compound & space group & case & experimental value & theory & remark & calculated E$_{g}$^dir [eV] \\
\hline
MgF2 & Pbcn & (010) surface, 11.1 Å film & bulk MgF2 (P42/mnm): band gap = 12.4 eV (reflectance) & sX-LDA & - & 8.841 \\
ordered Sc$_{0.4}$In$_{0.4}$Ga$_{0.2}$N & #12 & - & - & PBEsol & - & 1.556 \\
ordered CdS$_{0.4}$Se$_{0.6}$ (100) surface & #119 & 6.3 Å thick film & - & HSE06 & - & 2.371 \\
B$_{2}$NP (100) surface & #115 & 13.0 Å thick film & - & LDA & doubtful: the gap is so narrow that the bands may be crossed or inverted & 0.816 \\
CdZn$_{2}$S$_{3}$ (cadmium zinc sulfide) & #44 & - & - & HSE06 & - & 2.727 \\
CdZn$_{2}$Se$_{3}$ (cadmium zinc selenide) & #156 & (11$\bar{2}$0)-oriented surface, 6.1 Å thick film & - & PBE0@PBE & - & 3.378 \\
ScAsSe (001) surface & #62 & 13.6 Å thick film & - & LDA & - & 0.639 \\
YSr$_{2}$SbO$_{6}$ (11$\bar{2}$0) surface & #148 & 11.7 Å thick film & - & vdW-DF2 & - & 2.488 \\
Tl$_{2}$BeSiTe$_{4}$ (100) surface & #121 & 4.2 Å thick film & - & LDA & - & 0.560 \\
aluminum niobate (001) surface & #13 & 4.9 Å thick film & - & HSE03 & - & 3.910 \\
RbBaHgBi intermetallic & #216 & (110)-oriented surface, 8.9 Å thick film & - & HSE06 & - & 0.645 \\
ordered In$_{0.25}$Al$_{0.75}$P$_{0.75}$Sb$_{0.25}$ (11$\bar{2}$0) surface & #160 & 8.1 Å thick film & - & r2SCAN & - & 1.568 \\
Ag2CuPS4 & I-4 & - & - & HSE03 & - & 2.321 \\
lanthanum disilicate & #12 & - & - & HSE06 & - & 6.335 \\
AuTlS2 & P4/mbm & (100) surface, 11.1 Å film & - & HISS+SOC & - & 1.686 \\
strontium pyrovanadate (110) surface & #12 & 17.6 Å thick film & bulk Sr2V2O7 (P-1): band gap = 2.97 eV (powder, UV-visible absorption edge) & HISS+SOC & - & 5.699 \\
Tl$_{4}$InBr$_{5}$ (thallium indium bromide) & #87 & (100)-oriented surface, 15.5 Å thick film & - & vdW-DF3-opt1 & - & 1.986 \\
ordered Cd$_{0.8}$Hg$_{0.2}$O & #12 & - & - & HSE06 & doubtful & 0.613 \\
Ba$_{2}$CN$_{2}$I$_{2}$ & #12 & - & - & r2SCAN+SOC & - & 4.072 \\
Rb2Te5 & C2/m & (110) surface, 6.7 Å film & - & HSE06 & - & 1.774 \\
MgZnS2 & Pnma & (010) surface, 7.3 Å film & - & HSE06 & doubtful: the cells may differ in a second way, such as a distortion that only some of them made, so their differences needn't come from the stated change & 3.918 \\
SnGe$_{2}$ (tin germanide) & #12 & (001)-oriented surface, H-terminated 8.2 Å slab & - & rMS-RPBEl & - & 0.704 \\
MgZn$_{2}$S$_{3}$ (magnesium zinc sulfide) & #44 & (010)-oriented surface, 5.8 Å thick film & - & PBEsol & - & 2.734 \\
Hf$_{3}$S$_{4}$SeTe & #8 & free-standing 2D crystal, 1L & - & LDA & doubtful: the gap is so narrow that the bands may be crossed or inverted & 0.285 \\